First-principles data

Ag2CdSiTe4 [I-4] by r2SCAN with independent particles and HSE06's gap, at long wavelengths → zero-frequency birefringence at the independent-particle level 0.025, index of refraction n(λ → ∞) at the independent-particle level 2.90
rock-salt ThN by DFT (r2SCAN) → bulk modulus K 186 GPa; vs observed: bulk modulus = 175 GPa (NaCl-type, synchrotron XRD)
Sn3Se3S [P21/m] by hybrid DFT (HSE06) → calculated E_gap 1.37 eV
LaScCd [P4/nmm, no. 129] by DFT (r2SCAN) (remark: the magnetic order is undecided) → largest atomic magnetic moment 0.06 μB, magnetization 0.02 T, min(E_non-FM) − E_FM 3 meV per magnetic atom
PbTi2O6 [Pbcn, no. 60] by hybrid DFT (HSE06) → static k value 40.9
Dy2NiTcO6 [P21/c] by r2SCAN+U → E_form -2.83 eV per atom
CaAs2O6 [P-31m, no. 162] by DFT (r2SCAN) → direction-averaged CLTE at 300 K (full QHA with r2SCAN) 6.5 ppm/°C, degree of cancellation of the positive thermal expansivity contribution by negative-γ phonon modes at T = 300 K (r2SCAN meta-GGA) 1 %, r²SCAN coefficient of thermal expansion along the direction of lowest expansion at 300 K 5.4 ppm/°C, largest principal thermal expansion coefficient at 300 K calculated with r2SCAN 8.1 ppm/°C
TlMn2Cl6 [P-31m, no. 162] by r2SCAN+U+rVV10 → largest atomic magnetic moment 4.40 μB, magnetization 0.00 T, min(E_non-FM) − E_FM -14 meV per magnetic atom
Sr2Pd3Bi4 [I4/mmm, no. 139] by DFT (r2SCAN) → E_form -0.66 eV per atom
(11-2)-oriented AgCd2InS4 surface [Cm, no. 8] by r2SCAN+rVV10 → surface energy 0.58 J m⁻²
SrCu2SiSe4 [I222, no. 23] by DFT (r2SCAN) → volume per atom 23.6 A^3/atom
PbSb2O6 [P-31m] by an optimally tuned hybrid (PBE-based) → tuned short-range exact-exchange mixing parameter 24.6 %, position variance ⟨r²⟩ − ⟨r⟩² of the tuning Wannier function 0.93 Å²
(100)-oriented MnGaAl surface [Amm2, no. 38] by DFT (r2SCAN) → surface energy 1.40 J m⁻²
Ca2Al2Sn2O9 [Pbcn] by DFT (r2SCAN) → volume per atom 12.3 A^3/atom; vs observed: volume = 12.25 Å³/atom (293 K, diffraction)
(31-42)-oriented Ti6VO12 surface [R-3, no. 148] by DFT (r2SCAN) → surface energy 1.07 J m⁻²
TcCoSi4 [I4/mcm, no. 140] by DFT (r2SCAN) → net spin moment 0.00 μ_B/atom